Computed values

Compound; Symmetry; System; Theory; Remark; High-frequency dielectric constant; expt.
Ca3Ga3TaSi2O14; P321; on the r2SCAN+D4 structure; r2SCAN; -; 3.28; -
BaSi2O5; Pnma; -; PBE; -; 2.73; -
B1 KF; -; -; r²SCAN+D3; -; 1.95; electronic permittivity = 1.85
LiBaF3; Pm-3m; on the r2SCAN structure; HSE06; on the structure from r²SCAN; 2.44; -
scheelite-type EuWO4; -; on the r2SCAN structure; r²SCAN with independent particles and HSE06's gap; -; 5.97; electronic permittivity = 3.24 (scheelite type)
alpha-KNO3; Pnma; -; r²SCANh; -; 2.05; -
orthorhombic GeS; Pnma; -; r²SCAN+rVV10; -; 10.7; electronic permittivity = 14.8 (along c)
PbO; P4/nmm; -; PBE+D3; -; 6.57; -
trirutile CoTa2O6; -; on the r2SCAN+D3 structure; HSE06; on the structure from r²SCAN+D3; 4.81; -
celestine (SrSO4); -; -; RPBE; -; 2.66; -
Ca2MgSi2O7; P-421m; -; r²SCAN0; -; 2.58; -
chalcopyrite CdSiAs2; I-42d; on the r2SCAN structure; r²SCAN with independent particles and HSE06's gap; -; 10.7; electronic permittivity = 11.6 (in the basal plane)
rhombohedral PrAlO3; -; -; revPBE+D3; -; 4.61; -
RbTiO(AsO4); Pna21; -; r²SCANh; -; 3.37; -
perovskite KCoF3; -; on the r2SCAN+D4 structure; PBEsol+U; on the structure from r²SCAN+D4; 2.57; electronic permittivity = 2.25 (cubic perovskite)
BaSm2Ti4O12; Pm; -; revPBE+D3; -; 5.99; -
α-BiB3O6; C2; on the r2SCAN structure; r²SCAN with independent particles and G0W0's gap; -; 3.05; electronic permittivity = 2.9 (monoclinic, single crystal, along b, 300 K, polarized IR reflectivity)
Na2SO4-V; -; on the r2SCAN structure; PBEsol; on the structure from r²SCAN; 2.28; -
Ba3Sr2Ti5O15; C2/m; -; r2SCAN; -; 5.89; -
LiIO3; P63; -; r2SCAN; -; 3.44; electronic permittivity = 3.61 (in the basal plane, measured optical dielectric tensor)
NaClO3; P213; -; PBE; -; 2.33; electronic permittivity = 2.26 (square of refractive index, labelled sodium D line)
6H-perovskite Ba3ZnSb2O9; -; -; PBEsol; -; 4.43; -
paraelectric SbSI; -; on the r2SCAN+rVV10 structure; HSE06; on the structure from r²SCAN+rVV10; 8.69; SbSI (phase not stated): electronic permittivity = 10 (along c, 295 K)
SmNbO4; C2/c; -; RPBE; -; 4.55; -